Co2 Mo1 Ni1 in Pmm2
functional: PET-OMat-S (machine-learned potential)
Hill-averaged shear modulus G_H: 93.84 GPa
VRH Young's modulus: 242.8 GPa
Poisson's ratio (Hill): 0.294
polycrystalline longitudinal sound velocity: 5.812 km/s
isotropic aggregate V_S: 3.142 km/s
Θ_D (elastic): 457.3 K

A15 Mo3Ga in Pm-3n
functional: WC
remark: doubtful: it includes the strain energy of another functional's geometry
enthalpy of formation: -0.2 eV per atom
experiment: formation enthalpy = -66.4 kJ/mol (powder, high-temperature direct synthesis calorimetry)

HgCo5O6 in P3m1, at 8 GPa
functional: GGA-PBEsol
N(E) within ~0.4 eV of E_F: 1.016 states/eV per atom
spin polarization near E_F: -50.89 %
maximum local spin moment: 2.208 Bohr magnetons

MgZn4O5 in I-4m2, +2% biaxial strain in the (110) plane
functional: GGA-PBEsol
strain along the (110) plane normal: -3.136 %

Au1 Bi2 Pd1 Sn6 in C2
functional: r2SCAN+rVV10
average volume per atom: 25 Å³ per atom

ordered WS1.5Se0.5, atomically thin sheet, on the lattice of Re2S3Se
functional: GGA-PBEsol
remark: doubtful
ionisation energy: 5.7 eV

WMoN2 in Imm2
functional: GGA-PBE
lattice parameter a: 2.872 Å
lattice parameter b: 5.758 Å
c-axis lattice parameter: 14.94 Å
theoretical density: 12.41 g/cm3
⟨d_NN⟩: 2.179 Å
minimum first-shell coordination distance d_min of N: 2.165 Å

Ga1 In1 O6 Sn2 in R3
functional: GGA-PBE
harmonic mean of the directional hole effective masses: 1.950 mₑ

Cd2 Ge1 O6 Sn1 in R3
functional: MACE-MPA-0+D3(BJ) (machine-learned potential)
C44: 72.22 GPa

Os1 Sb1 Ti1 in P31m
functional: LDA
N(E) within ~0.2 eV of E_F: 0.584 states/eV per atom

Se2 Zr1 in P42/nmc
functional: GGA-PBE
calculated lowest direct bandgap: 0.506 eV
experiment: Se2 Zr1 (P-3m1): smallest direct gap = 1.61 eV

Hf1 O4 Sn1 in Cmmm
functional: PET-OMAD-S (machine-learned potential)
remark: without LO-TO splitting
highest-frequency Γ mode without LO–TO splitting: 749 cm-1